Simulation summary

DFT (r2SCAN) run on GaMnGe (P4/nmm) finished: formation energy from the elements = -0.12 eV/atom
DFT (r2SCAN) run on LaRhTe (F-43m) finished: formation energy from the elements = -1.27 eV/atom
rev-vdW-DF2 run on Si2Se (Pmmn) finished: formation energy from the elements = -0.06 eV/atom
DFT (r2SCAN) run on Sr2Si5N8 (Pmn21) finished: formation energy from the elements = -1.39 eV/atom
DFT (r2SCAN) run on Ga3Ni2Ca (Cmcm) finished: formation energy from the elements = -0.51 eV/atom
r2SCAN+rVV10 run on Sc2Se3O10 (P21/c) finished: formation energy from the elements = -1.89 eV/atom
DFT (r2SCAN) run on Fe13Ge2 (C2/m) finished: formation energy from the elements = -0.06 eV/atom
DFT (r2SCAN) run on BaPd2InSn (P4/nmm) finished: formation energy from the elements = -0.72 eV/atom
DFT (r2SCAN) run on Ir2NiSe4 (C2/m) finished: formation energy from the elements = -0.27 eV/atom
r2SCAN+U run on W2ZnCuO8 (P1) finished: formation energy from the elements = -1.91 eV/atom
hybrid DFT (HSE06) run on V4Ni2O9 (Cc) finished: formation energy from the elements = -2.34 eV/atom
DFT (r2SCAN) run on CoMgGe (P4/nmm) finished: formation energy from the elements = -0.21 eV/atom
r2SCAN+rVV10 run on PbSc3N2 (P63/mmc) finished: formation energy from the elements = -1.69 eV/atom
DFT (r2SCAN) run on Mn2Sc (Cmcm) finished: formation energy from the elements = -0.13 eV/atom
DFT (r2SCAN) run on SnRh (Pnma) finished: formation energy from the elements = -0.49 eV/atom
DFT (r2SCAN) run on LiMgH3 (R3c) finished: formation energy from the elements = -0.34 eV/atom
DFT (r2SCAN) run on Lu3AlO6 (R-3) finished: formation energy from the elements = -3.71 eV/atom
r2SCAN+U run on VPtO4 (I41md) finished: formation energy from the elements = -1.63 eV/atom
DFT (r2SCAN) run on Ti3CSb (Imma) finished: formation energy from the elements = -0.70 eV/atom
r2SCAN+U run on NbFeMn2O6 (R3) finished: formation energy from the elements = -2.30 eV/atom
DFT (r2SCAN) run on Li2CeN2 (P-3m1) finished: formation energy from the elements = -1.12 eV/atom
DFT (r2SCAN) run on Nb5Ga3 (I4/mcm) finished: formation energy from the elements = -0.41 eV/atom [lab value: formation enthalpy -212 kJ/mol (give or take 0.018, by direct synthesis calorimetry)]
DFT (r2SCAN) run on delta-yttrium dihydride (Fm-3m) finished: formation energy from the elements = -0.80 eV/atom [lab value: formation enthalpy -0.781 eV/atom (from hydrogen-saturated metal and H2 gas, van't Hoff plot)]
DFT (r2SCAN) run on ZnK2SiTe4 (I-42m) finished: formation energy from the elements = -0.74 eV/atom